crystal & space group & case & method & remark & volume [Å³/atom] & measured \\
\hline
trigonal Ca$_{3}$N$_{2}$ & No. 164 & biaxially strained by -1.2% in the (10-10) plane & HSE06 & - & 17.1 & - \\
trigonal Cd$_{3}$MgSeTe$_{3}$ & No. 156 & +0.75% axial strain in the [11-20] direction & PET-MAD-S 1.6 (machine-learned potential) & - & 33.3 & - \\
tetragonal ZnPd$_{5}$Se & No. 123 & - & LDA & - & 15.0 & - \\
tetragonal In$_{2}$ScYN$_{4}$ & No. 139 & under an applied pressure of 8 GPa & PBEsol & - & 12.2 & - \\
PbSi3Ge4 & R3m & - & HSE06 & - & 23.6 & - \\
orthorhombic GeNb$_{3}$C$_{3}$Sn & No. 38 & - & HSE06 & - & 16.7 & - \\
trigonal Ni$_{2}$YP$_{2}$ & No. 164 & - & PBEsol & - & 15.3 & - \\
rhombohedral In$_{2}$Zn$_{2}$CdO$_{6}$ & No. 160 & biaxially strained by -1.5% in the (11-20) plane & SevenNet-0 (machine-learned potential) & - & 13.8 & - \\
orthorhombic In$_{4}$Au & No. 68 & - & HSE06 & - & 25.1 & - \\
monoclinic HgK$_{2}$Br$_{3}$Cl & No. 8 & - & MACE-MPA-0 (machine-learned potential) & - & 35.2 & - \\
YAlO3 & R-3c & - & rMS-RPBEl & - & 10.4 & YAlO3 (P63/mmc): volume 12.34 Å³/atom (diffraction) \\
rhombohedral MgCaSe$_{2}$ & No. 166 & - & vdW-DF-C09 & - & 22.9 & - \\
cubic SnSc$_{3}$O & No. 221 & - & HSE06 & - & 17.4 & - \\
Zr2PtPdGe2 & P-6m2 & - & mBEEF & - & 17.1 & - \\
tetragonal CrO & No. 131 & - & CHGNet 0.3.0 (machine-learned potential) & not the ground state & 12.7 & - \\
InGa2Al2As5 & I-4m2 & - & PET-OMAD-S (machine-learned potential) & - & 23.8 & - \\
antifluorite Li$_{2}$O & - & +1.6% axial strain in the [110] direction & PET-OMAD-S (machine-learned potential) & - & 8.1 & unstrained Li2O (Fm-3m): volume 8.19 Å³/atom (diffraction) \\
trigonal WTiN & No. 157 & - & r2SCAN & - & 12.0 & - \\
Fe2CuAl3 & P4/mmm & +0.75% uniaxial strain along [110] & r2SCAN & doubtful: the cells may be in different spin or electronic states, so their differences needn't come from the stated change & 12.4 & - \\
tetragonal Ga$_{4}$ScN$_{5}$ & No. 87 & - & r²SCAN+D3(BJ)-ATM & - & 9.8 & - \\
KIn2 & Imma & - & HISS & - & 32.1 & - \\
monoclinic SnZnCu$_{2}$S$_{2}$TeSe & No. 8 & - & HSE06 & - & 23.0 & - \\
Hf2Pt2GeSn & R3m & - & r²SCAN+D3(BJ)-ATM & - & 20.1 & - \\
modified-fluorite RuO$_{2}$ & - & - & HSE06 & - & 9.2 & RuO2 (P42/mnm): volume 10.46 Å³/atom (diffraction) \\